Simulation summary

1. HfZr₄Cu [P4/mmm]: PBEsol single-crystal elastic constant C33 139.6 GPa, single-crystal elastic constant C44 55.19 GPa, directionally averaged bare plasma frequency 3.833 eV, Drude ħω_p (ab-plane component) 4.116 eV, orientationally averaged ρλ figure of merit 11.37 10⁻¹⁶ Ω m², (ρλ)_ab 9.834 10⁻¹⁶ Ω m²
2. LaTi₂Zn [P4/mmm]: PBEsol single-crystal elastic constant C33 103.6 GPa, single-crystal elastic constant C44 24.62 GPa, directionally averaged bare plasma frequency 3.450 eV, Drude ħω_p (ab-plane component) 3.822 eV, orientationally averaged ρλ figure of merit 14.67 10⁻¹⁶ Ω m², (ρλ)_ab 12.25 10⁻¹⁶ Ω m²
3. Ti₆Ga₂P [P-62m]: PBEsol single-crystal elastic constant C33 201.4 GPa, single-crystal elastic constant C44 93.57 GPa, Poisson's ratio ν_H in the Hill approximation 0.261, isotropic aggregate V_P 6.743 km s⁻¹, polycrystalline shear wave velocity 3.833 km s⁻¹, Debye temperature Θ_D from the average sound velocity 508.6 K
4. HfZr₄Au [P4/mmm]: PBEsol single-crystal elastic constant C33 145.9 GPa, single-crystal elastic constant C44 61.58 GPa, Poisson's ratio ν_H in the Hill approximation 0.340, isotropic aggregate V_P 4.131 km s⁻¹, polycrystalline shear wave velocity 2.036 km s⁻¹, Debye temperature Θ_D from the average sound velocity 246.2 K
5. SrMg₆Ga₂ [P4/mmm]: PBEsol single-crystal elastic constant C33 53.91 GPa, single-crystal elastic constant C44 31.54 GPa, Poisson's ratio ν_H in the Hill approximation 0.248, isotropic aggregate V_P 4.968 km s⁻¹, polycrystalline shear wave velocity 2.875 km s⁻¹, Debye temperature Θ_D from the average sound velocity 333.2 K
6. Hf4S3Se3Te2 [P3m1]: rVV10 single-crystal elastic constant C33 40.31 GPa, single-crystal elastic constant C44 7.03 GPa, Poisson's ratio ν_H in the Hill approximation 0.269
7. Ni₃In₂Sb [P6/mmm]: PBEsol single-crystal elastic constant C33 209.2 GPa, single-crystal elastic constant C44 50.68 GPa, directionally averaged bare plasma frequency 5.126 eV, Drude ħω_p (ab-plane component) 4.232 eV, intraband plasma frequency ω_p (E ∥ c) 6.557 eV, orientationally averaged ρλ figure of merit 10.34 10⁻¹⁶ Ω m²
8. HfZr2MoN4 [P-6m2]: PBEsol single-crystal elastic constant C33 525.8 GPa, single-crystal elastic constant C44 102.2 GPa, Poisson's ratio ν_H in the Hill approximation 0.311, isotropic aggregate V_P 6.873 km s⁻¹, polycrystalline shear wave velocity 3.598 km s⁻¹, Debye temperature Θ_D from the average sound velocity 536.4 K
9. SrAg₂Se₂ [I4/mmm]: PBEsol single-crystal elastic constant C33 106.0 GPa, single-crystal elastic constant C44 10.45 GPa, median of the energy distribution of optical transitions 3.408 eV, Poisson's ratio ν_H in the Hill approximation 0.354, isotropic aggregate V_P 3.584 km s⁻¹, polycrystalline shear wave velocity 1.703 km s⁻¹
10. Sc₄IrZn₃ [P4/mmm]: PBEsol single-crystal elastic constant C33 134.8 GPa, single-crystal elastic constant C44 72.14 GPa, Poisson's ratio ν_H in the Hill approximation 0.291, isotropic aggregate V_P 4.987 km s⁻¹, polycrystalline shear wave velocity 2.709 km s⁻¹, Debye temperature Θ_D from the average sound velocity 347.2 K
11. SrCoRuGe₂ [I-4m2]: PBEsol single-crystal elastic constant C33 114.5 GPa, single-crystal elastic constant C44 63.74 GPa, directionally averaged bare plasma frequency 3.417 eV, Drude ħω_p (ab-plane component) 2.869 eV, intraband plasma frequency ω_p (E ∥ c) 4.310 eV, orientationally averaged ρλ figure of merit 17.55 10⁻¹⁶ Ω m²
12. CuFeSb [P4/nmm]: PBEsol single-crystal elastic constant C33 207.3 GPa, single-crystal elastic constant C44 48.54 GPa, maximum atom-resolved spin moment 2.298 μB, Poisson's ratio ν_H in the Hill approximation 0.311, isotropic aggregate V_P 4.580 km s⁻¹, polycrystalline shear wave velocity 2.397 km s⁻¹ [expt.: ordered moment = 1.5 μB (for Fe, neutron powder diffraction)]
13. WC-type molybdenum monophosphide: PBEsol single-crystal elastic constant C33 517.2 GPa, single-crystal elastic constant C44 183.4 GPa, Poisson's ratio ν_H in the Hill approximation 0.247, isotropic aggregate V_P 7.608 km s⁻¹, polycrystalline shear wave velocity 4.411 km s⁻¹, Debye temperature Θ_D from the average sound velocity 602.5 K [expt.: Debye temperature = 573 K (hexagonal WC-type, single crystal, calorimetric, specific heat)]
14. La2PSb [P4/mmm]: HSE06 single-crystal elastic constant C33 151.8 GPa, single-crystal elastic constant C44 28.87 GPa, Poisson's ratio ν_H in the Hill approximation 0.240, isotropic aggregate V_P 4.552 km s⁻¹, polycrystalline shear wave velocity 2.663 km s⁻¹, Debye temperature Θ_D from the average sound velocity 278.8 K
15. Sc₂HfCdC [P4/mmm]: PBEsol single-crystal elastic constant C33 279.1 GPa, single-crystal elastic constant C44 84.79 GPa, directionally averaged bare plasma frequency 1.780 eV, Drude ħω_p (ab-plane component) 1.661 eV, intraband plasma frequency ω_p (E ∥ c) 1.995 eV, orientationally averaged ρλ figure of merit 32.86 10⁻¹⁶ Ω m²
16. SrAg₂GeP [I4mm]: PBEsol single-crystal elastic constant C33 118.2 GPa, single-crystal elastic constant C44 47.83 GPa, directionally averaged bare plasma frequency 4.339 eV, Drude ħω_p (ab-plane component) 4.466 eV, intraband plasma frequency ω_p (E ∥ c) 4.073 eV, orientationally averaged ρλ figure of merit 21.91 10⁻¹⁶ Ω m²
17. dinickel boride [P6₃/mmc]: PBEsol single-crystal elastic constant C33 399.9 GPa, single-crystal elastic constant C44 88.30 GPa, Poisson's ratio ν_H in the Hill approximation 0.366, isotropic aggregate V_P 6.348 km s⁻¹, polycrystalline shear wave velocity 2.914 km s⁻¹, Debye temperature Θ_D from the average sound velocity 470.8 K
18. ScTi₂Al₄ [I4/mmm]: HSE06 single-crystal elastic constant C33 196.1 GPa, single-crystal elastic constant C44 83.58 GPa, Poisson's ratio ν_H in the Hill approximation 0.213, isotropic aggregate V_P 7.836 km s⁻¹, polycrystalline shear wave velocity 4.734 km s⁻¹, Debye temperature Θ_D from the average sound velocity 601.2 K
19. HfZrNbTe6 [P3m1]: rVV10 single-crystal elastic constant C33 44.44 GPa, single-crystal elastic constant C44 16.65 GPa, Poisson's ratio ν_H in the Hill approximation 0.231
20. WCu₄Al₃ [I4/mmm]: PBEsol single-crystal elastic constant C33 194.2 GPa, single-crystal elastic constant C44 112.4 GPa, Poisson's ratio ν_H in the Hill approximation 0.295, isotropic aggregate V_P 5.586 km s⁻¹, polycrystalline shear wave velocity 3.014 km s⁻¹, Debye temperature Θ_D from the average sound velocity 425.7 K
21. InCdBiCl6 [P312]: HSE06 single-crystal elastic constant C33 13.64 GPa, single-crystal elastic constant C44 4.83 GPa, Poisson's ratio ν_H in the Hill approximation 0.345, isotropic aggregate V_P 2.446 km s⁻¹, polycrystalline shear wave velocity 1.190 km s⁻¹, Debye temperature Θ_D from the average sound velocity 123.9 K
22. InGeO₃ [P-31m]: PBEsol single-crystal elastic constant C33 138.8 GPa, single-crystal elastic constant C44 30.19 GPa, Poisson's ratio ν_H in the Hill approximation 0.322, isotropic aggregate V_P 5.567 km s⁻¹, polycrystalline shear wave velocity 2.850 km s⁻¹, Debye temperature Θ_D from the average sound velocity 388.6 K
23. Mg2Hf4CN [P-3m1]: PBEsol single-crystal elastic constant C33 192.4 GPa, single-crystal elastic constant C44 42.72 GPa, Poisson's ratio ν_H in the Hill approximation 0.252, isotropic aggregate V_P 4.583 km s⁻¹, polycrystalline shear wave velocity 2.638 km s⁻¹, Debye temperature Θ_D from the average sound velocity 336.5 K
24. MgInGaHfO₆ [R3]: PBEsol single-crystal elastic constant C33 261.4 GPa, single-crystal elastic constant C44 70.56 GPa, highest zone-center phonon frequency of the computed cell 661.7 cm^-1, excess enthalpy over a mechanical mixture of R3 MgGa₂HfO₆ and R3 MgIn₂HfO₆ 12.29 meV/atom, Poisson's ratio ν_H in the Hill approximation 0.317, isotropic aggregate V_P 6.168 km s⁻¹